rhombohedral MoS2
functional: r2SCAN+D3(BJ)
remark: without LO-TO splitting
highest zone-center phonon frequency: 471 cm-1
measured: MoS2 (P63/mmc): highest zone-centre phonon = 470 cm⁻¹ (300 K, infrared reflectivity)

rhombohedral C1 N1 Ti1 V1 in R3m, pressure: 7.5 GPa
functional: SevenNet-l3i5 (machine-learned potential)
remark: without LO-TO splitting
highest zone-center phonon frequency: 658 cm-1

Cs2AsOF5 in I4mm
functional: MACE-MPA-0 (machine-learned potential)
remark: without LO-TO splitting
highest zone-center phonon frequency: 811 cm-1

tetragonal Ag2 Cu2 In2 Ti1 Zr1 in P-4m2
functional: GGA-PBEsol
remark: without LO-TO splitting
highest zone-center phonon frequency: 220 cm-1

AgZnVO4 in I-4, -0.8% biaxial strain in the (100) plane
functional: r²SCAN
remark: without LO-TO splitting
highest zone-center phonon frequency: 852 cm-1

monoclinic Ga2 S1 Sb2 Se1 Te4 in P2/m
functional: rVV10
remark: without LO-TO splitting
highest zone-center phonon frequency: 194 cm-1

tetragonal ordered Mg0.8Cd0.2Te in I-4m2
functional: GGA-PBEsol
remark: without LO-TO splitting
highest zone-center phonon frequency: 280 cm-1

orthorhombic Al1 Cs1 S1 Se1 in Ama2, under uniaxial strain of +1% in the [001] direction
functional: GGA-PBEsol
remark: without LO-TO splitting
highest zone-center phonon frequency: 493 cm-1

orthorhombic Ba2 O4 Pt1 in Pbam
functional: HSE
remark: without LO-TO splitting
highest zone-center phonon frequency: 591 cm-1

cubic Ag3 Nb1 Se4 in P-43m
functional: r²SCAN
remark: without LO-TO splitting
highest zone-center phonon frequency: 282 cm-1

trigonal Cd1 Cs1 F6 Sc1 in P312
functional: GGA-PBEsol
remark: without LO-TO splitting
highest zone-center phonon frequency: 473 cm-1

trigonal Al8 La1 Sc3 in P3m1
functional: MACE-MPA-0 (machine-learned potential)
remark: without LO-TO splitting
highest zone-center phonon frequency: 400 cm-1